orthorhombic UPtSi (Pnma) | DFT (PBE) | ΔEf -0.7 eV/atom
hexagonal ReMnB (P6222) | DFT (r2SCAN) | V/N 11 Å³ per atom
orthorhombic K2As3 (Fmmm) | DFT (PBE) | ΔEf -0.4 eV/atom
rhombohedral NaFeS2 (R3m) | DFT (r2SCAN) | V/N 18 Å³ per atom; vs measured: NaFeS2 (I222): volume 22.84 Å³/atom (diffraction)
cubic RaBaTh2O6 (Fm-3m) | hybrid DFT (HSE06) | magnetic moment per atom 0.0 μB per atom
cubic NaYTe2 (Fd-3m) | DFT (PBE) | magnetic moment per atom 0.0 μB per atom
tetragonal Y2MnCoSi2 (P4/nmm) | DFT (r2SCAN) | maximum local magnetic moment 3.52 μ_B | saturation magnetization 0.00 T | absolute value of the spin polarization at EF 0.0 % | energy gain of the FM state over the most stable alternative spin configuration -83.9 meV per magnetic atom
tetragonal ThSiTe (I4/mmm) | DFT (r2SCAN) | magnetic moment per atom 0.0 μB per atom
tetragonal Cs4CrP3 (I4/m) | r²SCAN+rVV10 | V/N 34 Å³ per atom
orthorhombic MgRhF7 (Imma) | DFT (r2SCAN) | theoretical density 3.33 g/cm³ | energy relative to competing phases 9 meV per atom | cohesive energy (E_coh) 3.78 eV/atom
Sc3Ni2CuAl3 (P-6) | DFT (r2SCAN) | energy relative to competing phases -13 meV per atom
monoclinic Lu3Se4Cl (Cc) | DFT (PBE) | computed bandgap 1.9 eV
hexagonal VCo3B2 (P6/mmm), non-spin-polarized | DFT (r2SCAN) | V/N 9 Å³ per atom
rhombohedral Y3Fe7Ni2 (R-3m) | DFT (r2SCAN) | ΔEf -0.1 eV/atom
RbNbCl3 (P63/mmc) | r²SCAN+rVV10 | ΔEf -1.8 eV/atom
cubic ZrO2 (Fm-3m) | hybrid DFT (HSE06) | V/N 11 Å³ per atom; vs measured: volume 11.34 Å³/atom (diffraction)
tetragonal La2CoO2Se2 (P42/nmc) | DFT (r2SCAN) | maximum local magnetic moment 2.26 μ_B | saturation magnetization 0.00 T | energy gain of the FM state over the most stable alternative spin configuration -106 meV per magnetic atom
Cs2Sn2Se5 (I-42m) | hybrid DFT (HSE06) | computed smallest valence-to-conduction band separation at the same k-point 2.14 eV
triclinic Na8Sr3MgNi4F24 (P1) | r²SCAN+U | V/N 13 Å³ per atom
HfMn6Sn6 (P6/mmm) | DFT (r2SCAN) | theoretical density 8.35 g/cm³ | energy relative to competing phases 13 meV per atom | cohesive energy (E_coh) 3.58 eV/atom | density of states at the Fermi level 0.77 per eV per atom
perovskite NaMgH3 | DFT (r2SCAN) | theoretical density 1.52 g/cm³ | energy relative to competing phases -16 meV per atom | cohesive energy (E_coh) 2.26 eV/atom
tetragonal AgInSe2 | r²SCAN+rVV10 | shear elastic modulus 12 GPa | Young's modulus E 34 GPa
rhombohedral Ca2Zn2P2Te (R-3m) | hybrid DFT (HSE06) | computed smallest valence-to-conduction band separation at the same k-point 1.48 eV
orthorhombic Ba2Fe2O5 (Cmcm) | r²SCAN+U | maximum local magnetic moment 3.67 μ_B | saturation magnetization 0.00 T | energy gain of the FM state over the most stable alternative spin configuration -228.1 meV per magnetic atom; vs measured: BaFeO2.5 (monoclinic vacancy-ordered perovskite, P21/c): ordered moment 4.2 μB (for Fe, 300 K, neutron powder diffraction)
hexagonal RbAlTiO4 (P63) | DFT (r2SCAN) | magnetic moment per atom 0.0 μB per atom
tetragonal HfZr2Si3O12 (I41/amd) | DFT (r2SCAN) | V/N 11 Å³ per atom
Mg2NCl (I-42d) | DFT (r2SCAN) | theoretical density 2.31 g/cm³ | energy relative to competing phases 111 meV per atom | cohesive energy (E_coh) 3.65 eV/atom
tetragonal CsFeF4 (P4/mmm), transition: Néel | PBE force theorem, mean field | T_N (MFA, magnetic force theorem) 907 K
Li7N2Br (Cmmm) | r²SCAN+rVV10 | ΔEf -0.7 eV/atom
tetragonal CsRbSnI6 (P4212) | r²SCAN+rVV10 | ΔEf -1.0 eV/atom
monoclinic Li4CoMn2N3 (C2) | r²SCAN+rVV10 | V/N 12 Å³ per atom
orthorhombic CsAgZrSe3 (Cmcm) | DFT (PBE) | theoretical density 5.43 g/cm³ | energy relative to competing phases 16 meV per atom | cohesive energy (E_coh) 3.95 eV/atom